r²SCAN gives TiTaRh2 (space group P4/mmm) a K0 of 234 GPa.
r²SCAN gives Co2NiZnC (space group P4/mmm) a plasma frequency of 1.46 eV, a root-mean-square Fermi velocity of 2.39 ×10⁵ m/s, a λ × ρ0 of 75.4 ×10⁻¹⁶ Ω m², a ħω_p,min of 1.33 eV, a Drude plasma energy (maximum over directions) of 1.52 eV and an electrical resistivity times electron mean free path (ρ·λ) for transport along the best axis of 63.0 ×10⁻¹⁶ Ω m².
r2SCAN + SOC predicts that C18H48GeSi4 (space group R3) has a spin-orbit-induced spin splitting in the valence band of 38 meV and a conduction band spin-splitting energy of 0.00 meV.
r2SCAN+rVV10 predicts that Tl4ZrS4 (space group P-1) has a second-order elastic constant C11 of 61.7 GPa, a second-order elastic constant C12 of 9.4 GPa, a second-order elastic constant C13 of 11.9 GPa, a second-order elastic constant C22 of 61.8 GPa, a second-order elastic constant C23 of 11.9 GPa and a second-order elastic constant C33 of 63.9 GPa.
r2SCAN+rVV10 shifted to the HSE06 gap gives CaPb2S3 (space group Immm) a computed onset energy in excess of the band gap Eg of 0.31 eV, a lowest photon energy with direct absorption coefficient α_dir ≥ 10 μm⁻¹ of 2.57 eV, a direct absorption coefficient at 589 nm of 1.5 per μm and an ideal solar conversion efficiency of a 0.5 micron thick PV cell without phonon-assisted absorption of 17.6 %.
r2SCAN+U predicts that basic copper phosphate (space group P2_1/c) has a computed VBM–CBM gap of 2.23 eV. As measured, Cu2(PO4)(OH) (Pnnm) has a band gap of 3.43 eV (powder, diffuse reflectance).
r²SCAN predicts that Ba6O3NF2 (space group C2/m) has an imaginary part of the interband dielectric function at 0.5 eV of 1.6, an imaginary part of the interband dielectric function at 0.75 eV of 0.49, an imaginary part of the interband dielectric function at 1 eV of 0.23, an imaginary part of the interband dielectric function at 1.25 eV of 0.16, an imaginary part of the interband dielectric function at 1.5 eV of 0.21 and an imaginary part of the interband dielectric function at 2 eV of 0.84.
r²SCAN gives Ag6(AsF6)F6 (space group R-3) a resistivity × MFP, worst axis of 345 ×10⁻¹⁶ Ω m² and a spin polarisation of the current of -99 %.